DFT results

Q: What does PBEsol give for Pt3Ni2In (space group P4/mmm)?
A: The net magnetization is 0.28 μB/atom.

Q: What does HSE06 give for LuPt3B (space group P4mm)?
A: The E_f is -1.05 eV per atom.

Task: estimate the mBJ result for Be4TeS3 (space group Pm) (remark: doubtful).
Answer: me* 0.51 mₑ

Q: What does HISS give for Ag3Al2GaSe6 (space group P31m)?
A: The calculated band gap is 1.82 eV.

Task: estimate the SevenNet-l3i5+D3(BJ) (machine-learned potential) result for Ca2ZnO2ClBr (space group I4mm).
Answer: single-crystal elastic constant C44 25.46 GPa, Poisson's ratio (Hill) 0.259, longitudinal wave velocity of the polycrystalline aggregate 4.969 km s⁻¹, transverse sound velocity vt of the polycrystalline aggregate 2.834 km s⁻¹ and ΘD (elastic) 363.0 K

Q: What does LDA (VWN) give for Ag3Tl2BiO6 (space group C2/m) ((100) in-plane biaxial strain of +1.6%)?
A: The calculated min. direct gap is 1.446 eV.

Task: estimate the rMS-RPBEl result for Sr2AuP (space group Fm-3m).
Answer: E_f -0.87 eV per atom

Q: What does SCAN0 give for CuCNS (space group P63mc) (+1% biaxial strain in the (10-10) plane, other dimensions held)?
A: The calculated min. direct gap is 4.488 eV.
Experimentally, CuCNS (rhombohedral beta-CuCNS, R3m) has a smallest direct gap of 3.84 eV (film, UV-vis absorption).

Task: estimate the r²SCAN result for TiRh4Zn2Ge (space group P4/mmm).
Answer: density of states N(E) averaged over approximately EF ± 0.2 eV 0.284 states/eV per atom

Q: What does SCAN+rVV10 give for Nb4CN3 (space group Cmm2)?
A: The density of states N(E) averaged over approximately EF ± 0.2 eV is 0.398 states/eV per atom.

Task: estimate the r²SCAN result for CsRbCaH4 (space group I4mm).
Answer: ΘD (elastic) 237.6 K

Q: What does MACE-MPA-0 (machine-learned potential) give for Zn4NiAu (space group P4/mmm) (at the lattice parameters of Pt4NiAu) (remark: without LO-TO splitting)?
A: The maximum zone-center phonon frequency (no LO-TO splitting) is 171 cm⁻¹.

Q: What does PBEsol give for Nb4Ir (space group I4/m)?
A: The single-crystal elastic constant C33 is 318.9 GPa, the single-crystal elastic constant C44 is 71.98 GPa, the Poisson's ratio (Hill) is 0.335, the longitudinal wave velocity of the polycrystalline aggregate is 5.422 km s⁻¹, the transverse sound velocity vt of the polycrystalline aggregate is 2.699 km s⁻¹ and the ΘD (elastic) is 352.5 K.

Task: estimate the PET-MAD-S 1.6+D3(BJ) (machine-learned potential) result for LaH2I (space group P-3m1).
Answer: lowest q = 0 optical phonon frequency ν_opt (minus sign if imaginary) 34.78 cm⁻¹

Task: estimate the r²SCAN result for BaZnGe (space group P63/mmc) ((0001) in-plane biaxial strain of +0.8%).
Answer: lowest q = 0 optical phonon frequency ν_opt (minus sign if imaginary) 65.40 cm⁻¹

Task: estimate the TM result for 1T-HfS2 (space group P-3m1).
Answer: calculated band gap 1.11 eV
In the lab, HfS2 (P-3m1) shows a band gap of 1.96 eV (1T octahedral layered).

Task: estimate the r²SCAN result for SiSe2 (space group I-42d).
Answer: lowest q = 0 optical phonon frequency ν_opt (minus sign if imaginary) 71.56 cm⁻¹, orientation-averaged phonon thermal conductivity at 300 K 6.724 W/m-K, phonon thermal conductivity perpendicular to the c-axis at 300 K 6.125 W/m-K, lattice thermal conductivity in the c direction at 300 K 7.923 W/m-K and direction-averaged lattice contribution to the thermal conductivity at 300 K with every element isotopically pure 7.049 W/m-K

Task: estimate the r²SCANh result for K2NaLiZn2Te4 (space group C222).
Answer: calculated band gap 2.26 eV

Q: What does HSE06 give for MgCdHgSe3 (space group P-4m2)?
A: The calculated min. direct gap is 1.405 eV.

Task: estimate the LDA result for Sr2CaZn3 (space group P4/mmm).
Answer: density of states N(E) averaged over approximately EF ± 0.2 eV 0.711 states/eV per atom

Task: estimate the LDA result for KNaAsH (space group P3m1) (remark: doubtful: it includes the strain energy of another functional's geometry).
Answer: E_f -0.37 eV per atom

Q: What does PBEsol give for BaIn2 (space group Imma) ((001)-plane biaxial strain: +1.5%, cell clamped out of plane) (remark: without LO-TO splitting)?
A: The maximum zone-center phonon frequency (no LO-TO splitting) is 136 cm⁻¹.

Task: estimate the HSEsol result for PtSBr2 (space group P21/m).
Answer: calculated min. direct gap 2.162 eV

Q: What does r²SCAN give for Ni3Zn3Ge (space group R-3m)?
A: The electron-phonon resistivity at 300 K is 17.4 μΩ-cm.